First-principles data

Q: What does DFT-r2SCAN give for AcCdInO₄ in Pca2₁, no. 29?
A: The ΔE_f is -2.27 eV atom⁻¹.

Q: What does the learned potential PET-OMATPES, at its own relaxed structure and not DFT's give for Eu₂HfO₄ in P2₁/c, no. 14?
A: The relaxed volume (MLIP only) is 14.86 Å^3/atom, the formation energy of the structure optimised solely with a machine-learnt potential is -3.466 eV atom⁻¹ and the energy above hull after MLIP-only relaxation is 38 meV per atom.

Task: estimate the DFT-HSE06 result for strontianite (strontium carbonate).
Answer: calculated electronic band gap 6.48 eV

Q: What does r²SCAN+U+rVV10 give for NaMnF₄ in I4̄2m, no. 121?
A: The highest magnetic moment on any atom is 3.25 μB, the magnetic polarization J is 0.00 T and the energy change from FM to the most stable non-FM ordering is -9 meV per magnetic atom.
When NaMnF4 (P21/c) is measured, the ordered moment is 3.5 μB (for Mn, 4 K, neutron powder diffraction).

Task: estimate the DFT-HSE06 result for LiAcTl2 in Fm-3m.
Answer: calculated electronic band gap 0.00 eV

Q: What does r²SCAN linear response, Monte Carlo give for PdF2 in Pbca?
A: The AFM transition temperature T_N from linear-response J_ij is 361 K.
Experiment gives PdF2 (Pa-3) a Néel temperature of 180 K (roughly, on a precipitate).

Q: What does DFT-r2SCAN give for LiZrIrSn in F4̄3m, no. 216?
A: The net magnetic moment μ is 0.00 Bohr magnetons per atom.

Task: estimate the DFT-r2SCAN result for PtSbSe in P2₁3, no. 198.
Answer: mean atomic volume 21.8 Å^3/atom

Q: What does r²SCAN+rVV10 give for ZrTi₂Cl₆ in P3̄1m, no. 162?
A: The highest magnetic moment on any atom is 1.39 μB and the magnetic polarization J is 0.00 T.

Q: What does DFT-HSE06 give for Cs₂Au₂SnS₄ in Fddd, no. 70?
A: The calculated direct band gap is 3.18 eV.

Q: What does DFT-HSE06 give for double perovskite LiLa₂RuO₆?
A: The crystal density is 6.48 g/cc and the signed distance to the hull of all other phases (positive above) is -44 meV per atom.

Task: estimate the r²SCAN+rVV10 result for LuCuP₂Se₆ in P2₁, no. 4.
Answer: mean atomic volume 25.2 Å^3/atom

Task: estimate the DFT-r2SCAN result for LiAlO2 in Fd-3m.
Answer: rigidity modulus 131.8 GPa and Young's modulus E 314 GPa

Q: What does r²SCAN+U give for rhombohedral gallium trifluoride?
A: The mean atomic volume is 11.5 Å^3/atom.
Experiment gives it a volume of 11.77 Å³/atom (293 K, diffraction).

Q: What does DFT-r2SCAN give for TaMnFeBe in F-43m?
A: The mean atomic volume is 12.7 Å^3/atom.

Q: What does DFT-r2SCAN give for AgCuZr₂S₄ in C2/m, no. 12?
A: The ΔE_f is -1.15 eV atom⁻¹.

Task: estimate the DFT-HSE06 result for KTlTe2 in I4/mcm.
Answer: calculated electronic band gap 0.80 eV

Q: What does DFT-r2SCAN give for TcO(SO₄) in C2/c, no. 15?
A: The crystal density is 3.97 g/cc, the signed distance to the hull of all other phases (positive above) is 25 meV per atom and the cohesive energy per atom is 4.76 eV atom⁻¹.

Task: estimate the DFT-r2SCAN result for cementite-type tricobalt carbide.
Answer: crystal density 8.69 g/cc, signed distance to the hull of all other phases (positive above) 234 meV per atom, cohesive energy per atom 5.21 eV atom⁻¹ and D(E_F) 0.82 per eV per atom
As measured, Co3C (Pnma) has a density of 8.4 g/cm³.

Task: estimate the r²SCAN+rVV10 result for Ca2ZrBr6 in P21/m.
Answer: mean atomic volume 29.9 Å^3/atom

Q: What does PBE+U give for FeNbBr6 in P-31m (remark: the magnetic order is undecided)?
A: The highest magnetic moment on any atom is 3.50 μB, the magnetic polarization J is 0.12 T, the magnitude of the spin polarisation P at the Fermi energy is 100 % and the energy change from FM to the most stable non-FM ordering is 1 meV per magnetic atom.

Q: What does DFT-HSE06 give for Rb₂TlLuF₆ in P2₁, no. 4?
A: The calculated electronic band gap is 5.36 eV.

Q: What does PET-OMat, quasi-harmonic to first order, on a structure that the potential relaxed and DFT didn't give for UW₂B₆ in R3̄m, no. 166?
A: The MLIP-predicted CLTE at room temperature, averaged over the three axes is 4.2 10⁻⁶/K, the mean linear thermal expansion coefficient from 300 to 1000 K predicted by a machine-learning potential is 5.6 10⁻⁶/K, the MLIP-predicted mode-averaged Gruneisen parameter at room temperature is 1.35, the α_V K_T (300 K, ML potential) is 3.67 MPa/K, the a-axis CTE at room temperature (MLIP) is 3.6 10⁻⁶/K and the α_b (300 K, MLIP) is 3.6 10⁻⁶/K.

Q: What does DFT-HSE06 give for KTlF₄ in P2₁/m, no. 11?
A: The calculated electronic band gap is 3.99 eV.

Task: estimate the DFT-r2SCAN result for Li₄CuZnO₄ in Pmm2, no. 25.
Answer: energy change from FM to the most stable non-FM ordering -2.4 meV per magnetic atom

Q: What does RPBE against the same structure give for LuPt₂In in Fm3̄m, no. 225 (compare: structure)?
A: The DFT-RPBE total energy minus that of the lower structure reported for this attempt is 29 meV per atom.

Task: estimate the DFT-PBE result for Li7O2Br3 in Cmmm.
Answer: ΔE_f -1.65 eV atom⁻¹

Task: estimate the r²SCAN+D4 result for CNSBr in P2₁, no. 4.
Answer: crystal density 2.48 g/cc

Q: What does r²SCAN+rVV10 give for GaZrS₃ in P3m1, no. 156?
A: The mean atomic volume is 22.5 Å^3/atom.

Task: estimate the DFT-r2SCAN result for Th6ScHg3 in P63mc.
Answer: calculated electronic band gap 0.00 eV

Q: What does a relaxation time of 10 fs in r²SCAN with spin-orbit coupling give for RaTe₂ in C2/c, no. 15 (temperature: 300, doping: 20)?
A: The maximum n-type power factor at room temperature (τ = 10 fs) is 84.7 μW/(cm K²) and the p-type PF_max (300 K, τ = 10 fs) is 14.5 μW/(cm K²).

Q: What does PBEsol+DMFT at 600 K with a fixed double counting give for YFe₄Al₈ in I4/mmm, no. 139 (double counting: fixed, kelvin: 600)?
A: The magnetic-ion contribution to the states at the poorer edge of the DMFT gap (0 if there is no gap or a wide band sets it) is 0.0 %.